- rhombohedral Fe₉Lu₂Er (R-3m, #166): r2SCAN meta-GGA (remark: 4f moments left out) maximum atomic magnetic moment μ$_{max}$ 2.67 μB, μ$_{0M}$ 1.25 T, absolute DOS spin polarization at E$_F$ 51 %, E(lowest non-FM order) − E(FM) 85 meV per magnetic atom
- PbCu3Ni4V16O48 (C2): r2SCAN meta-GGA (remark: the magnetic order is undecided) maximum atomic magnetic moment μ$_{max}$ 1.62 μB, μ$_{0M}$ 0.11 T, E(lowest non-FM order) − E(FM) 0.0 meV per magnetic atom
- triclinic Ga$_7$La$_8$MgO$_{24}$ (P$\bar{1}$, #2): HSE06 hybrid DFT maximum atomic magnetic moment μ$_{max}$ 0.11 μB, μ$_{0M}$ 0.02 T
- Mn3Co4Ge6 (Cmm2): r2SCAN meta-GGA maximum atomic magnetic moment μ$_{max}$ 4.00 μB, μ$_{0M}$ 0.70 T, absolute DOS spin polarization at E$_F$ 16 %, E(lowest non-FM order) − E(FM) 8 meV per magnetic atom
- triclinic HfIn$_{31}$S$_{32}$Te$_{16}$ (P1, #1): r2SCAN+rVV10 (remark: the magnetic order is undecided) maximum atomic magnetic moment μ$_{max}$ 0.15 μB, μ$_{0M}$ 0.00 T
- NdMn4Si2 (Cmmm): r2SCAN meta-GGA (remark: 4f moments left out) maximum atomic magnetic moment μ$_{max}$ 3.70 μB, μ$_{0M}$ 0.00 T, absolute DOS spin polarization at E$_F$ 0.00 %
- cubic strontium manganite: r2SCAN meta-GGA maximum atomic magnetic moment μ$_{max}$ 2.39 μB, μ$_{0M}$ 0.00 T, E(lowest non-FM order) − E(FM) -107 meV per magnetic atom [measured: ordered moment = 2.6 μB (cubic, for Mn, 77 K)]
- Sr3Ir2O9 (R-3c): r2SCAN meta-GGA maximum atomic magnetic moment μ$_{max}$ 0.93 μB, μ$_{0M}$ 0.00 T, E(lowest non-FM order) − E(FM) -92 meV per magnetic atom
- triclinic Ag$_{16}$Ge$_7$Hg$_8$O$_{32}$Ru (P1, #1): r2SCAN meta-GGA (remark: the magnetic order is undecided) maximum atomic magnetic moment μ$_{max}$ 0.41 μB, μ$_{0M}$ 0.01 T, absolute DOS spin polarization at E$_F$ 0.00 %, E(lowest non-FM order) − E(FM) 0.0 meV per magnetic atom
- tetragonal AlCo$_6$Si (P4/mmm, #123): r2SCAN meta-GGA maximum atomic magnetic moment μ$_{max}$ 1.95 μB, μ$_{0M}$ 1.20 T, absolute DOS spin polarization at E$_F$ 24 %, E(lowest non-FM order) − E(FM) 151 meV per magnetic atom
- NpH3CPO5 (P-1): r2SCAN+rVV10 maximum atomic magnetic moment μ$_{max}$ 0.77 μB, μ$_{0M}$ 0.00 T, E(lowest non-FM order) − E(FM) -1 meV per magnetic atom
- L12 FePt$_3$: r2SCAN meta-GGA maximum atomic magnetic moment μ$_{max}$ 3.61 μB, μ$_{0M}$ 0.00 T, absolute DOS spin polarization at E$_F$ 0.00 %, E(lowest non-FM order) − E(FM) -36 meV per magnetic atom [measured: ordered moment = 3.3 μB (Cu3Au type, for Fe, 0 K, saturation moment); FePt3 (disordered fcc, Fm-3m): saturation moment per atom = 1 μB (disordered by cold working, low temperature)]
- monoclinic As$_8$CrGa$_{31}$Sb$_{24}$ (Cm, #8): r2SCAN+rVV10 (remark: the magnetic order is undecided) maximum atomic magnetic moment μ$_{max}$ 3.19 μB, μ$_{0M}$ 0.00 T, absolute DOS spin polarization at E$_F$ 0.00 %, E(lowest non-FM order) − E(FM) -4 meV per magnetic atom
- cubic BPd$_3$Yb (Pm$\bar{3}$m, #221): r2SCAN meta-GGA maximum atomic magnetic moment μ$_{max}$ 0.36 μB, μ$_{0M}$ 0.00 T, absolute DOS spin polarization at E$_F$ 0.00 %, E(lowest non-FM order) − E(FM) -19 meV per magnetic atom
- monoclinic B$_{16}$Ni$_7$O$_{32}$Zn (C2, #5): r2SCAN+U maximum atomic magnetic moment μ$_{max}$ 1.72 μB, μ$_{0M}$ 0.05 T, E(lowest non-FM order) − E(FM) -6 meV per magnetic atom
- monoclinic WMnYKO₆ (No. 4): r2SCAN+U maximum atomic magnetic moment μ$_{max}$ 4.14 μB, μ$_{0M}$ 0.00 T, E(lowest non-FM order) − E(FM) -4 meV per magnetic atom
- In2Ir2O7 (Fd-3m): r2SCAN meta-GGA maximum atomic magnetic moment μ$_{max}$ 0.47 μB, μ$_{0M}$ 0.19 T, absolute DOS spin polarization at E$_F$ 100 %, E(lowest non-FM order) − E(FM) 21 meV per magnetic atom
- rhombohedral CuF$_6$U (R$\bar{3}$, #148): r2SCAN+rVV10 maximum atomic magnetic moment μ$_{max}$ 1.15 μB, μ$_{0M}$ 0.10 T, E(lowest non-FM order) − E(FM) 13 meV per magnetic atom
- orthorhombic Co$_2$Pb$_3$Ru (Pmma, #51): r2SCAN meta-GGA maximum atomic magnetic moment μ$_{max}$ 1.89 μB, μ$_{0M}$ 0.42 T, absolute DOS spin polarization at E$_F$ 29 %, E(lowest non-FM order) − E(FM) 26 meV per magnetic atom
- cubic HgTlY$_2$ (Fm$\bar{3}$m, #225): r2SCAN meta-GGA (remark: the magnetic order is undecided) maximum atomic magnetic moment μ$_{max}$ 0.16 μB, μ$_{0M}$ 0.07 T, absolute DOS spin polarization at E$_F$ 29 %, E(lowest non-FM order) − E(FM) 4 meV per magnetic atom
- TaCd8Zn7Si16P32 (I-4): r2SCANh (remark: the magnetic order is undecided) maximum atomic magnetic moment μ$_{max}$ 0.38 μB, μ$_{0M}$ 0.01 T
- Fe8Pt (I4/mmm): r2SCAN meta-GGA maximum atomic magnetic moment μ$_{max}$ 2.91 μB, μ$_{0M}$ 2.37 T, absolute DOS spin polarization at E$_F$ 42 %, E(lowest non-FM order) − E(FM) 195 meV per magnetic atom
- orthorhombic chromium vanadate: r2SCAN+U maximum atomic magnetic moment μ$_{max}$ 2.38 μB, μ$_{0M}$ 0.00 T, E(lowest non-FM order) − E(FM) -8 meV per magnetic atom [measured: ordered moment = 2.1 μB (powder, for Cr, 4.2 K, low-resolution neutron diffraction)]
- trigonal As$_2$MnTi (P$\bar{3}$m1, #164): r2SCAN meta-GGA maximum atomic magnetic moment μ$_{max}$ 3.78 μB, μ$_{0M}$ 0.70 T, absolute DOS spin polarization at E$_F$ 1 %, E(lowest non-FM order) − E(FM) 42 meV per magnetic atom
- MoSi15C16 (I-43m): r2SCAN meta-GGA maximum atomic magnetic moment μ$_{max}$ 0.98 μB, μ$_{0M}$ 0.00 T, E(lowest non-FM order) − E(FM) -2 meV per magnetic atom
- hexagonal Mo$_2$Ni$_3$Si (P6$_3$/mmc, #194): r2SCAN meta-GGA (remark: the magnetic order is undecided) maximum atomic magnetic moment μ$_{max}$ 0.43 μB, μ$_{0M}$ 0.24 T, absolute DOS spin polarization at E$_F$ 18 %, E(lowest non-FM order) − E(FM) 0.0 meV per magnetic atom
- monoclinic Ca$_8$Mn$_8$O$_{32}$Si$_7$V (Cm, #8): HSE06 hybrid DFT (remark: the magnetic order is undecided) maximum atomic magnetic moment μ$_{max}$ 4.27 μB, μ$_{0M}$ 0.02 T, E(lowest non-FM order) − E(FM) -16 meV per magnetic atom
- CrTi3Te8 (R-3m): r2SCAN+rVV10 maximum atomic magnetic moment μ$_{max}$ 2.99 μB, μ$_{0M}$ 0.00 T, absolute DOS spin polarization at E$_F$ 0.00 %, E(lowest non-FM order) − E(FM) -6 meV per magnetic atom
- GdTaO4 (I41/a): r2SCAN meta-GGA maximum atomic magnetic moment μ$_{max}$ 6.89 μB, μ$_{0M}$ 0.00 T, E(lowest non-FM order) − E(FM) -1 meV per magnetic atom [measured: GdTaO4 (C2/c): saturation moment per atom = 1.147 μB (powder, saturating magnetisation at 2 K and 9 T)]
- tetragonal Fe$_8$Ni (I4/mmm, #139): GGA-PBEsol maximum atomic magnetic moment μ$_{max}$ 2.48 μB, μ$_{0M}$ 2.32 T, absolute DOS spin polarization at E$_F$ 7 %, E(lowest non-FM order) − E(FM) 137 meV per magnetic atom
- bixbyite-type N$_3$Ta$_2$: r2SCAN meta-GGA (remark: the magnetic order is undecided) maximum atomic magnetic moment μ$_{max}$ 0.12 μB, μ$_{0M}$ 0.06 T, absolute DOS spin polarization at E$_F$ 13 %
- monoclinic Sn$_4$Ti$_7$ (C2/m, #12): r2SCAN+rVV10 (remark: the magnetic order is undecided) maximum atomic magnetic moment μ$_{max}$ 1.23 μB, μ$_{0M}$ 0.06 T, absolute DOS spin polarization at E$_F$ 3 %